{"compound": "AlGaN₂", "space_group": "P3m1, No. 156", "system": "superlattice period 1 + 1", "method": "LDA (VWN)", "computed bandgap energy [eV]": 2.88}
{"compound": "Pb₄TeSSe₂", "space_group": "P4mm, No. 99", "system": "superlattice period 1 + 1", "method": "DFT-PBEsol", "atomic volume [Å^3/atom]": 29.3}
{"compound": "manganese phosphide", "space_group": "Pnma, No. 62", "measured": "formation enthalpy = -27 kcal/mol (298 K)", "method": "DFT-PBEsol", "ΔEf [eV per atom]": -0.74}
{"compound": "Th₂N₂BrCl", "space_group": "P4mm, No. 99", "system": "superlattice period 1 + 1", "method": "DFT-r2SCAN", "atomic volume [Å^3/atom]": 20.6}
{"compound": "Mn₆InGaC₂", "space_group": "Fm-3m, No. 225", "system": "superlattice period 1 + 1", "method": "DFT-PBEsol", "magnetic moment [μ_B/atom]": 0.81}
{"compound": "AlInGa2Sb4", "space_group": "P2221", "system": "2 + 2 superlattice", "method": "DFT-PBEsol", "average DOS within approximately ±0.4 eV of the Fermi level [states/eV per atom]": 0.407}
{"compound": "MgCd₃Se₂S₂", "space_group": "Cmm2, No. 35", "system": "superlattice period 1 + 1", "method": "DFT-PBE", "harmonic mean of the directional hole effective masses [mₑ]": 0.355}
{"compound": "KAgTa₂O₆", "space_group": "P4/mmm, No. 123", "system": "superlattice period 1 + 1", "method": "DFT-PBEsol", "atomic volume [Å^3/atom]": 12.5}
{"compound": "ZnCdSeTe", "space_group": "Pmm2, No. 25", "system": "superlattice period 1 + 1", "method": "AM05", "harmonic mean of the directional hole effective masses [mₑ]": 0.147}
{"compound": "BiSbSeTe₂", "system": "freestanding sheet, parallel bilayer, Te-on-Se stacking", "method": "PBE+D3(BJ)", "unit-cell edge length a [Å]": 4.220, "mean nearest-neighbour (NN) spacing [Å]": 3.008, "thickness excluding van der Waals radii [Å]": 17.05, "interlayer separation d (center to center) [Å]": 9.895}
{"compound": "InBAl₂Sb₂AsP", "space_group": "Pm, No. 6", "system": "superlattice period 2 + 2", "method": "DFT-PBEsol", "average DOS within approximately ±0.4 eV of the Fermi level [states/eV per atom]": 0.084}
{"compound": "ZnIn2S4", "system": "sheet, two layers, parallel, S over a deeper S", "method": "PBE+D3(BJ)", "adhesion energy between the two layers [J/m^2]": 0.514}
{"compound": "Ge₄S₂TeSe", "space_group": "Pm, No. 6", "system": "superlattice period 2 + 2", "method": "PET-MAD-S 1.6 (machine-learned potential)", "remark": "doubtful: it relaxed to a cell whose proportions differ from the given one's by over 8%", "atomic volume [Å^3/atom]": 23.8}
{"compound": "WSSe", "system": "sheet, two layers, turned 180°, S over a hollow", "method": "rSCAN", "remark": "doubtful", "valence band maximum below the vacuum level [eV]": 4.56}
{"compound": "ZrSeTe", "system": "freestanding sheet, bilayer, 180° twist, Te above a hollow site", "method": "DFT-PBE", "remark": "doubtful", "conduction band minimum below the vacuum level [eV]": 5.10}
{"compound": "SiGe", "space_group": "Pbcm, No. 57", "system": "superlattice period 2 + 2", "method": "Tersoff (force field)", "atomic volume [Å^3/atom]": 21.3}
{"compound": "A-type yttrium(III) oxide", "method": "DFT-r2SCAN", "harmonic mean of the directional hole effective masses [mₑ]": 0.929}
{"compound": "InGaO₂", "system": "freestanding sheet, 180°-twisted bilayer, O-on-O stacking", "method": "DFT-PBE", "remark": "doubtful: the smearing may have much effect on the result", "conduction band minimum below the vacuum level [eV]": 7.10}
{"compound": "InGaAl2N4", "space_group": "P3m1", "system": "2 + 2 superlattice", "method": "PET-OMAD-S+D3(BJ) (machine-learned potential)", "atomic volume [Å^3/atom]": 11.7}
{"compound": "molybdenum", "space_group": "Im-3m, No. 229", "measured": "volume = 15.58 Å³/atom (diffraction)", "method": "SCAN", "atomic volume [Å^3/atom]": 15.5}
{"compound": "RuRhNi₂", "space_group": "P3m1, No. 156", "method": "DFT-PBEsol", "atomic volume [Å^3/atom]": 12.1}
{"compound": "In₂AlGaAsSb₃", "space_group": "Pm, No. 6", "system": "superlattice period 2 + 2", "method": "DFT-PBE", "volumetric mass density [g/cc]": 5.061, "mean nearest-neighbour (NN) spacing [Å]": 2.666, "unit-cell edge length a [Å]": 6.318, "b-axis lattice constant [Å]": 4.451, "c-axis lattice parameter [Å]": 17.89, "lattice parameter β (conventional cell) [°]": 90.00}
{"compound": "Ni3SeS", "space_group": "R3", "system": "1 + 1 superlattice", "method": "PET-OMat-S (machine-learned potential)", "ΔEf [eV per atom]": -0.31}
{"compound": "vacancy-ordered double perovskite Rb2SnCl6", "space_group": "Fm-3m", "measured": "a = 10.02 Å (single crystal, 105 K, single-crystal X-ray diffraction)", "method": "DFT-PBEsol", "unit-cell edge length a [Å]": 10.10, "volumetric mass density [g/cc]": 3.243, "mean nearest-neighbour (NN) spacing [Å]": 2.696, "average distance between Rb and its 12 nearest neighbours [Å]": 3.570}
{"compound": "CrFe", "space_group": "P4/nmm, No. 129", "system": "superlattice period 2 + 2", "method": "DFT-PBEsol", "remark": "not the ground state", "ΔEf [eV per atom]": 0.08}
{"compound": "Li₂MgAg", "space_group": "Pmma, No. 51", "system": "superlattice period 2 + 2", "method": "DFT-PBE", "average distance between Ag and its 8 nearest neighbours [Å]": 2.857}
{"compound": "GeSe", "system": "sheet, two layers, parallel, Ge over Ge", "method": "rev-vdW-DF2", "unit-cell edge length a [Å]": 3.650, "mean nearest-neighbour (NN) spacing [Å]": 2.552, "thickness excluding van der Waals radii [Å]": 6.057, "interlayer separation d (center to center) [Å]": 4.618}
{"compound": "FeCoPtNi", "space_group": "Pmmm", "method": "EAM (force field)", "K0 [GPa]": 185}
{"compound": "HfZr₂MoC₄", "space_group": "Cm, No. 8", "method": "DFT-PBEsol", "average DOS within approximately ±0.4 eV of the Fermi level [states/eV per atom]": 0.333}
{"compound": "PdNiSi₂", "space_group": "Pmn2₁, No. 31", "method": "DFT-PBEsol", "ΔEf [eV per atom]": -0.56}
{"compound": "HfZr₃N₄", "space_group": "Cmmm, No. 65", "method": "DFT-r2SCAN", "atomic volume [Å^3/atom]": 11.9}
{"compound": "Cd₂ZnHgSe₂Te₂", "space_group": "Pc, No. 7", "system": "superlattice period 2 + 2", "method": "PET-MAD-S 1.6 (machine-learned potential)", "polycrystalline shear modulus in the Voigt-Reuss-Hill approximation [GPa]": 16.50, "Hill-averaged Young's modulus [GPa]": 44.04, "νH": 0.335, "longitudinal wave speed cL in a polycrystal [km/s]": 3.279, "polycrystalline shear wave velocity [km/s]": 1.634, "Debye temperature from elastic constants [K]": 175.0}